{"formula": "double perovskite strontium magnesium tungstate", "sg": "I4/m, no. 87", "case": "+1% biaxial strain in the (001) plane", "xc": "DFT-r2SCAN", "calculated band-gap energy [eV]": 3.42, "expt.": "unstrained Sr2MgWO6 (I4/m): optical gap 3.6 eV (at room temperature, from the onset of optical absorption)"}